DFT results

Q: What does PET-OMat-S (machine-learned potential) give for Mg2ZnO3 in P-3m1, trigonal (+1% biaxial strain in the (0001) plane)?
A: The average volume per atom is 10.0 Å^3/atom.

Task: estimate the r2SCAN meta-GGA result for LiBiHfTiO6 in F-43m (at 3 GPa).
Answer: average volume per atom 12.2 Å^3/atom

Q: What does DFT (PBEsol) give for RuBiO3 in Pm-3m, cubic?
A: The average volume per atom is 12.1 Å^3/atom.

Task: estimate the r2SCAN meta-GGA result for Sc5Al2P7 in C2/m, monoclinic (-2% biaxial strain in the (010) plane).
Answer: average volume per atom 17.6 Å^3/atom

Q: What does PBE+D3(BJ) give for ordered ZnS0.5Se0.5 in P3m1, trigonal (+1% biaxial strain in the (0001) plane)?
A: The average volume per atom is 21.8 Å^3/atom.

Q: What does DFT (PBE) give for Cr2CoPb in Fm-3m, cubic?
A: The average volume per atom is 16.2 Å^3/atom.

Q: What does rVV10 give for W2SSe3 in P3m1 (+1.5% uniaxial strain along [1-100])?
A: The average volume per atom is 20.7 Å^3/atom.

Task: estimate the SevenNet-l3i5 (machine-learned potential) result for Li6AsO5Cl in F-43m, cubic (+2.25% biaxial strain in the (001) plane).
Answer: average volume per atom 12.2 Å^3/atom

Q: What does r2SCAN meta-GGA give for Sc2GaP3 in P-6m2, hexagonal?
A: The average volume per atom is 18.5 Å^3/atom.

Task: estimate the LAK result for ordered In0.4Al0.6As in R3m, rhombohedral (+2% biaxial strain in the (0001) plane).
Answer: average volume per atom 26.8 Å^3/atom

Q: What does rigid-ion Morse (force field) give for BaCaTi2O6 in Fm-3m, cubic?
A: The average volume per atom is 12.2 Å^3/atom.

Q: What does PET-MAD-S 1.6 (machine-learned potential) give for Sn in P63/mmc?
A: The average volume per atom is 35.6 Å^3/atom.
In the lab, Sn (I41/amd) shows a volume of 27.06 Å³/atom (298 K, diffraction).